At the GGA-PBEsol level, monoclinic Sn$_3$GeSi$_2$N$_8$ (Pm, monoclinic) (-2.4% biaxial strain parallel to (001)) shows a maximum first-shell Sn–neighbour separation r$_{max}$ of 2.115 Å and an ε$_{zz}$ (z normal to the (001) plane) of 2.119 %.
According to LDA+U, TiO2 (P3221) (on the lattice of GeO2) (remark: doubtful) has an orientationally averaged effective hole mass (harmonic average) of 1.579 m₀. Experimentally, unstrained TiO2 (anatase, I41/amd) has a hole mass of 0.8 m_e (298 K).
According to MACE-MPA-0 (machine-learned potential), Ti3Co3Ge2Si (P-6) (+1.2% uniaxial strain along [1-100]) has an average volume per atom of 13.6 Å3/atom.
At the GGA-PBE level, orthorhombic Co$_4$HfZrSi$_4$ (Cmmm, orthorhombic) (uniaxially strained by +1.5% along [010]) shows a mean density of states in a window of roughly ±0.2 eV centred on E$_F$ of 0.517 states/eV per atom, a strain energy E$_s$ of 2.294 meV atom⁻¹ and a uniaxial stress σ (positive in tension) of 3.831 GPa.
At the LDA level, trigonal Al$_2$NP (P3m1, trigonal) (-2.25% biaxial strain parallel to (10$\bar{1}$0)) shows a strain energy E$_s$ of 12.02 meV atom⁻¹ and an average in-plane stress (tensile positive) of -5.994 GPa.
At the SCAN level, orthorhombic Si$_3$C$_2$Ge (Cmc2$_1$, orthorhombic) shows a calculated band gap of 0.00 eV.
According to EAM (force field), L10 NiFe (P4/mmm) has an average volume per atom of 10.3 Å3/atom. When NiFe (P4/mmm) is measured, the volume is 11.49 Å³/atom (diffraction).
According to GGA-PBEsol, cubic perovskite CaHfO3 (Pm-3m) (at 6 GPa) has an electron effective mass of 0.48 m₀.